When Cu2MgS2 in P-3m1 is calculated with HSE06, the atomic volume is 16 Å³/atom.
When CaUIr2 in R-3m is calculated with GGA-PBE, the atomic volume is 22 Å³/atom.
We ran r2SCAN+D4 on Sc$_{2}$BiSe$_{3}$I$_{3}$ in P2$_{1}$/m and found that its total magnetic moment per atom is 0.0 μB per atom.
We ran HSE06 on strontium scandium niobium oxide (Sr$_{2}$ScNbO$_{6}$) in I4/m and found that its calculated E$_{g}$ is 4.5 eV.
When copper gallium telluride (Cu$_{2}$Ga$_{4}$Te$_{7}$) in C2 is calculated with HSE06, the calculated smallest direct gap is 1.39 eV. When Cu2Ga4Te7 (sphalerite, F-43m) is measured, the optical gap is 1.04 eV (300 K, absorption).
When cesium magnesium aluminum fluoride (CsMgAlF$_{6}$) in F$\bar{4}$3m is calculated with r²SCAN, the total magnetic moment per atom is 0.0 μB per atom.
When cadmium scandium hafnium oxide (CdSc$_{2}$HfO$_{6}$) in R3 is calculated with r²SCAN, the calculated E$_{g}$ is 4.3 eV.
When double perovskite WMgBa$_{2}$O$_{6}$ is calculated with evGW0 from PBE, the minimum direct band gap (evGW0) is 4.99 eV.
When copper oxide (Cu$_{4}$O$_{3}$) in I4$_{1}$/amd is calculated with r²SCAN, the calculated smallest direct gap is 0.72 eV. In experiments on Cu4O3 (tetragonal paramelaconite, I41/amd), the smallest direct gap is 1.65 eV (film, UV-vis transmittance and reflectance).
We ran GGA-PBE on H3BOF4 in Cc and found that its atomic volume is 13 Å³/atom. Measurements on H3BOF4 (P-1) find a volume of 9.84 Å³/atom (diffraction).
We ran GGA-PBE on cesium barium bromide (CsBaBr$_{3}$) in Cmcm and found that its formation energy is -2.1 eV/atom.
We ran r2SCAN+rVV10 on tetragonal TlS in I4/mcm and found that its atomic volume is 26 Å³/atom. When it is measured, the volume is 25.76 Å³/atom (diffraction).